DFT results

| Formula | Space group | Case | Method | Remark | Result | measured |
|---|---|---|---|---|---|---|
| TaMoS2Se2 | P-6m2 | +1.5% biaxial strain in the (0001) plane | PBE+D3(BJ) | doubtful: the average over energy may be far from the value at the Fermi level itself, and can even change the other way | DOS within ~0.2 eV of EF 0.427 states/eV per atom | - |
| CrTaO2S2 | Cmmm | - | MACE-MPA-0 (machine-learned potential) | - | lowest zone-center optical phonon frequency (negative if imaginary) 61.94 cm^-1 | - |
| SnO2 | Cc | - | DFT-PBE | doubtful | mh* (harmonic average over directions) 8.890 m₀ | - |
| VSnS4 | - | 2D sheet, -0.75% biaxial strain in its plane | DFT-PBE | - | work function Φ 6.03 eV | - |
| HfSn3O8 | P2 | on the lattice of HfTi3O8 | DFT (r2SCAN) | - | calculated electronic band gap 3.71 eV | - |
| PbSi2N4 | I-42d | - | GFN1-xTB (tight binding) | without LO-TO splitting | highest Γ-point phonon frequency 826 cm^-1 | - |
| CSi7 | Amm2 | +1.2% biaxial strain in the (100) plane | MACE-MPA-0 (machine-learned potential) | - | E_strained − E_unstrained 2.738 meV/atom; average in-plane stress (tensile positive) 2.033 GPa | - |
| LuCoSn4 | Cmmm | - | DFT-PBE | - | net magnetization 0.00 Bohr magnetons per atom | - |
| GeBi2S2Te2 | I-4m2 | at 8 GPa | WC | - | calculated electronic band gap 0.00 eV | - |
| BiSb | Fm-3m | - | MS2 | - | average volume per atom 30.9 Å^3/atom | - |
| zinc-blende GaN | - | - | DFT-PBE | - | mass density 5.910 g/cm³; ⟨dNN⟩ 1.970 Å; lattice parameter a 4.549 Å; closest interatomic contact involving gallium 1.970 Å | density = 6.095 g/cm³ (zincblende), a = 4.52 Å (3C, 298 K) |
| Sr2Hg4CdSn | R-3m | - | PET-OMAD-S (machine-learned potential) | - | elastic stiffness c44 8.10 GPa | - |
| ordered Hf0.75Zr0.25O2 | Cmmm | at 7.5 GPa | DFT (r2SCAN) | - | lattice parameter a 7.077 Å; b 10.01 Å; cell length c 3.539 Å; mass density 9.999 g/cm³; ⟨dNN⟩ 2.162 Å; minimum first-shell distance around Zr 2.176 Å | - |
| delafossite LuAgO2 | - | +1% uniaxial strain along [11-20] | DFT-PBEsol | - | E_strained − E_unstrained 0.610 meV/atom; σ_uniaxial (tensile > 0) 1.468 GPa | - |
| YSeH | P-6m2 | - | r²SCAN+rVV10 | - | average volume per atom 16.5 Å^3/atom | - |
| LiTaTeO6 | Imma | on the lattice of LiBiTeO6 | DFT (r2SCAN) | - | ⟨dNN⟩ 2.009 Å; Ta-site bond length averaged over the 6 nearest neighbours 1.981 Å | - |
| LuSi2 | P6/mmm | +1.5% biaxial strain in the (0001) plane | DFT-PBE | - | out-of-plane strain ε⊥ for the (0001) orientation -1.108 % | - |
| TaInS2 | P63/mmc | - | TPSS | - | DOS within ~0.2 eV of EF 0.373 states/eV per atom | - |
| CdHfO3 | C2/m | - | DFT (r2SCAN) | - | Hf-site bond length averaged over the 6 nearest neighbours 2.104 Å | - |
| MgSnN2 | R3m | - | DFT (r2SCAN) | - | lowest zone-center optical phonon frequency (negative if imaginary) 125.5 cm^-1 | - |
| Cs4RhPtF12 | P-3m1 | - | DFT (r2SCAN) | doubtful: it includes the strain energy of another functional's geometry | heat of formation -2.43 eV atom⁻¹ | - |
| rock-salt LuBi | Fm-3m | - | DFT-PBEsol | without LO-TO splitting | highest Γ-point phonon frequency 120 cm^-1 | - |
| Pr6Mn23Bi | Fm-3m | - | DFT-PBE | - | lattice parameter a 13.03 Å | - |
| Sr2Cu2SiGe | Pmm2 | +2% biaxial strain in the (001) plane | DFT-PBEsol | - | DOS within ~0.2 eV of EF 0.517 states/eV per atom; E_strained − E_unstrained 3.959 meV/atom; average in-plane stress (tensile positive) 1.605 GPa | - |
| VW2NbS8 | Pmm2 | - | r²SCAN+rVV10 | doubtful | largest atomic spin magnetic moment 1.166 Bohr magnetons | - |
| CrPCl | P-6m2 | at 6 GPa | rev-vdW-DF2 | - | DOS within ~0.2 eV of EF 0.805 states/eV per atom; spin polarisation near the Fermi level 63.78 %; largest atomic spin magnetic moment 3.629 Bohr magnetons | - |
| Ba2NbSnO6 | I4/m | - | WC | - | heat of formation -2.76 eV atom⁻¹ | - |
| Ba2TiSnO6 | P4/mmm | -1% biaxial strain in the (110) plane | DFT-PBEsol | doubtful | mh* (harmonic average over directions) 1.110 m₀ | - |
| Hf2SnSiO8 | I-4m2 | +3% biaxial strain in the (001) plane | DFT-PBE | - | electron effective mass 0.53 m₀ | - |
| m-ZrO2 | - | - | SevenNet-0 (machine-learned potential) | - | average volume per atom 12.2 Å^3/atom | volume = 11.74 Å³/atom (diffraction) |
| CrWB2 | Amm2 | +2.4% biaxial strain in the (100) plane | DFT-PBEsol | - | average volume per atom 9.6 Å^3/atom | - |
| Ta2NbWMo2 | Cmm2 | +1% biaxial strain in the (100) plane | DFT (r2SCAN) | - | lattice parameter a 3.194 Å; b 4.669 Å; cell length c 13.61 Å; mass density 13.60 g/cm³; ⟨dNN⟩ 2.768 Å; minimum first-shell distance around Nb 2.776 Å | - |